Computed values

Within r2SCAN, Al1 Ga1 In4 N6 (Pm, #6) (+1% uniaxial strain along [100]) is found to have a V/N of 14 Å³ per atom. Within PET-OMAD-S (machine-learned potential), BeHgZnS3 (Imm2) (+1.5% biaxial strain in the (100) plane) is found to have a V/N of 19 Å³ per atom. NbMoRuPt (Pmmm) was studied in PBEsol, where its V/N equals 15 Å³ per atom. Within PBEsol, ordered SrAuP0.5Sb0.5 (Amm2, #38) is found to have a V/N of 25 Å³ per atom. WCl6 (R-3) (at 4 GPa) was studied in rev-vdW-DF2, where its V/N equals 21 Å³ per atom. In experiments on WCl6 (R-3) at ambient pressure, the volume is 25.50 Å³/atom (diffraction). Within EAM (force field), PtAg (P63/mmc) is found to have a V/N of 15 Å³ per atom. B2 rhodium aluminide (Pm-3m, #221) (-2% biaxial strain in the (110) plane) was studied in r²SCAN+rVV10, where its V/N equals 13 Å³ per atom. As1 N1 Sc2 (P4/mmm, #123) was studied in r2SCAN, where its V/N equals 16 Å³ per atom. Within PBEsol, ordered KLiSe0.25S0.25Te0.5 (I4mm, #107) is found to have a V/N of 26 Å³ per atom. Within PBEsol, ordered Zr0.5Ti0.5Cu2In (P4/mmm, #123) is found to have a V/N of 15 Å³ per atom. Al1 C1 Ti2 (R3m, #160) was studied in PBEsol, where its V/N equals 14 Å³ per atom. Co1 N1 Pd1 Pt2 (P4/mmm, #123) was studied in r2SCAN, where its V/N equals 13 Å³ per atom. Within EAM (force field), B11 TiAg is found to have a V/N of 18 Å³ per atom. Experiment gives TiAg (P4/mmm) a volume of 17.17 Å³/atom (diffraction). Cd1 Zr5 (P4/mmm, #123) was studied in MS-PBEl, where its V/N equals 23 Å³ per atom. Within PBEsol, Pt2SeS (Fmmm) is found to have a V/N of 20 Å³ per atom. Fe4 Ir1 (I4/m, #87) was studied in HSE06, where its V/N equals 13 Å³ per atom.